Computed values

[TM] Ca₂CuSi (Fm-3m): V/N = 22 Å³/atom
[PBEsol] MoN2 (P63/mmc), -1.2% uniaxial strain along [11-20]: V/N = 9 Å³/atom
[LC-ωPBE] B₅P₂AsBi₂ (C2): calculated direct band gap = 6.287 eV
[vdW-DF-C09] Ba₂SrSi₆ (R-3): V/N = 24 Å³/atom
[LDA] AuAg₂Sn (P3m1): calculated electronic band gap = 0.0 eV
[HSE06] Ag₂InGaSe₂Te₂ (C2), +3% biaxial strain in the (001) plane: calculated electronic band gap = 0.9 eV
[PBEsol] Ti₂FeSn₃ (Cmmm) (remark: not the ground state): ρ = 6.969 g/cm3, average nearest-neighbor distance = 2.748 Å, a-axis lattice constant = 5.597 Å, b lattice parameter = 9.491 Å, lattice parameter c = 4.554 Å, average distance from the Ti site to its 10 nearest neighbors = 2.783 Å
[PBEsol] LaNi₂Ge (R-3m): heat of formation = -0.6 eV atom⁻¹
[r²SCAN+rVV10] L10 FePt (P4/mmm): magnetic moment = 1.8 μ_B/atom; vs measured: net moment 1.7 μB/atom
[r²SCAN-L] Mg2Y3Zn (P-3m1): DOS within ~0.2 eV of EF = 1.107 states/eV per atom
[PET-OMAD-S (machine-learned potential)] double perovskite Ba₂ScSbO₆, +0.75% biaxial strain in the (001) plane: elastic strain energy = 1.367 meV per atom, mean biaxial stress (tension positive) = 2.098 GPa
[PBEsol] Na₄RaP₂ (R-3m), -1% uniaxial strain along [1-100]: elastic strain energy = 0.479 meV per atom, applied uniaxial stress (σ > 0 for tension) = -0.585 GPa
[HSEsol] Na₄Be₄AsP₃ (I4mm), at 9 GPa: calculated direct band gap = 2.189 eV
[r2SCAN] Ir₃Te₈ (R-3): calculated electronic band gap = 0.0 eV
[WC] Hf₂NbSb (P4/mmm) (remark: doubtful: it includes the strain energy of another functional's geometry): heat of formation = -0.3 eV atom⁻¹
[SG4] Ti₂ZrVGe₂ (P-4m2): calculated electronic band gap = 0.0 eV
[LAK] Be2SnGeP4 (I-4) (remark: doubtful: it includes the strain energy of another functional's geometry): heat of formation = -0.3 eV atom⁻¹
[HSE06] Ga₃AlPAs₃ (Pmm2), +3% biaxial strain in the (001) plane: calculated direct band gap = 1.460 eV
[PBEsol] InAl2PN2 (P3m1) (remark: without LO-TO splitting): highest Γ-point phonon frequency = 722 1/cm
[r2SCAN] Mn₂AuC (C2/m): DOS within ~0.4 eV of EF = 0.382 states/eV per atom, degree of spin polarisation around EF = -45.81 %, maximum local spin moment = 2.833 Bohr magnetons
[AM05] LiZrAsO₅ (C2/c): heat of formation = -2.2 eV atom⁻¹
[BEEF-vdW] La₂O₃ (R-3): ΔE (vs. P-3m1 phase) = 76.08 meV per atom
[PBEsol] LaIrH₆ (R-3m), -2.4% biaxial strain in the (11-20) plane: V/N = 9 Å³/atom
[r2SCAN] Rb₂H₂Te (C2/c), +0.8% biaxial strain in the (100) plane: calculated direct band gap = 3.613 eV
[PBE0] Ge2SiN4 (Imma), -2.25% biaxial strain in the (001) plane: calculated electronic band gap = 4.3 eV
[PBEsol] ScNi2Ga2 (I4/mmm): V/N = 15 Å³/atom
[SevenNet-0 (machine-learned potential)] LiRuF₆ (P312): heat of formation = -2.0 eV atom⁻¹
[r2SCAN] YCu₂GeP (I4mm): V/N = 16 Å³/atom
[RPA@PBEsol] FeC₂ (Pmmn) (remark: doubtful: it includes the strain energy of another functional's geometry): heat of formation = 0.6 eV atom⁻¹
[PBEsol] WTiSiC3 (P3m1): DOS within ~0.2 eV of EF = 0.378 states/eV per atom, C11 = 342.0 GPa, C12 = 145.9 GPa, C13 = 131.8 GPa, C33 = 400.8 GPa, C44 = -3.80 GPa
[SOGGA] CdHg₄Se₃Te₂ (Imm2): V/N = 31 Å³/atom
[HSE06] K₂TlGaSe₆ (Cm): calculated direct band gap = 0.755 eV